DFT results

Calculations on tetragonal HfAu2 [I4/mmm, No. 139] with revPBE yield a unit cell dimension a of 3.599 angstrom and a lattice constant c of 8.833 angstrom. In the lab, it shows a = 3.527, c = 8.663 Å (MoSi2 type).
Calculations on ZrSi2 [Cmcm] with SCAN yield a unit cell dimension a of 3.690 angstrom, a b of 14.841 angstrom and a lattice constant c of 3.658 angstrom. As measured, ZrSi2 (Cmcm) has a = 3.697, b = 14.74, c = 3.666 Å (powder, Debye-Scherrer X-ray diffraction, on the paper's own axes).
With optB86b-vdW, we obtain for monoclinic B2S3 [P21/c] a unit cell dimension a of 3.921 angstrom, a b of 10.747 angstrom, a lattice constant c of 18.688 angstrom and a crystallographic angle β of 98.17 degrees.
Calculations on monoclinic dibismuth trimolybdenum dodecaoxide [P21/c, No. 14] with DFT-HSE06 yield a unit cell dimension a of 7.739 angstrom, a b of 11.606 angstrom, a lattice constant c of 12.052 angstrom and a crystallographic angle β of 113.94 degrees.
Calculations on orthorhombic PrLuSe3 [Cmcm, No. 63] with BLYP yield a unit cell dimension a of 4.115 angstrom, a b of 13.455 angstrom and a lattice constant c of 10.151 angstrom. In the lab, it shows a = 4.005, b = 12.996, c = 9.865 Å (single crystal, 193 K, single-crystal X-ray diffraction, on the paper's own axes).
With r²SCAN+D3, we obtain for α-SnSe [Pnma] a unit cell dimension a of 11.527 angstrom, a b of 4.115 angstrom and a lattice constant c of 4.595 angstrom. Experimentally, it has a = 11.5, b = 4.1, c = 4.4 Å (orthorhombic, Pnma setting, powder X-ray diffraction, on the paper's own axes).
With revPBE+D3, we obtain for akimotoite (MgSiO3) [R-3] a unit cell dimension a of 4.747 angstrom and a lattice constant c of 13.558 angstrom. As measured, it has a = 4.728, c = 13.559 Å (ilmenite type).
With BEEF-vdW, we obtain for delta-molybdenum mononitride [P63mc, No. 186] a unit cell dimension a of 5.759 angstrom and a lattice constant c of 5.676 angstrom. In the lab, it shows a = 5.725, c = 5.608 Å (hexagonal, superstructure cell with doubled axes).
With PBE+D3, we obtain for cubic mercury chromium sulfide [Fd-3m, No. 227] (remark: D3 may have made this false) a unit cell dimension a of 10.208 angstrom. As measured, it has a = 10.256 Å (normal cubic spinel, 300 K, powder XRD).
With r²SCAN0, we obtain for fluorite terbium dioxide (4f electrons in the valence) a unit cell dimension a of 5.198 angstrom. Experiment gives TbO2 (Fm-3m) a = 5.22 Å (fluorite type).
With revTPSS, we obtain for A15 Ti3Ir a unit cell dimension a of 4.969 angstrom. When it is measured, a = 5.009 Å (A15).
With optB86b-vdW, we obtain for trigonal bismuth telluride iodide [P3m1, No. 156] a unit cell dimension a of 4.367 angstrom and a lattice constant c of 6.923 angstrom. Experimentally, it has a = 4.336, c = 6.84 Å.
Calculations on cubic Laves phase GdAl2 with revPBE+D3 yield a unit cell dimension a of 7.759 angstrom. Experimentally, GdAl2 (Fd-3m) has a = 7.9 Å (Cu2Mg type).
Calculations on orthorhombic CsDyCdSe3 [Cmcm, No. 63] with DFT-PBEsol yield a unit cell dimension a of 4.213 angstrom, a b of 15.854 angstrom and a lattice constant c of 10.955 angstrom. As measured, it has a = 4.242, b = 15.827, c = 11.083 Å (153 K, diffraction, on the paper's own axes).
Calculations on monticellite (CaMgSiO4) [Pnma] with vdW-DF-cx yield a unit cell dimension a of 11.080 angstrom, a b of 6.376 angstrom and a lattice constant c of 4.835 angstrom. Experiment gives it a = 11.105, b = 6.381, c = 4.821 Å (diffraction, on the paper's own axes).
With vdW-DF-cx, we obtain for orthorhombic nickel(II) sulfate [Cmcm, No. 63] a unit cell dimension a of 5.180 angstrom, a b of 7.814 angstrom and a lattice constant c of 6.232 angstrom. In the lab, it shows a = 5.155, b = 7.842, c = 6.338 Å (diffraction, on the paper's own axes).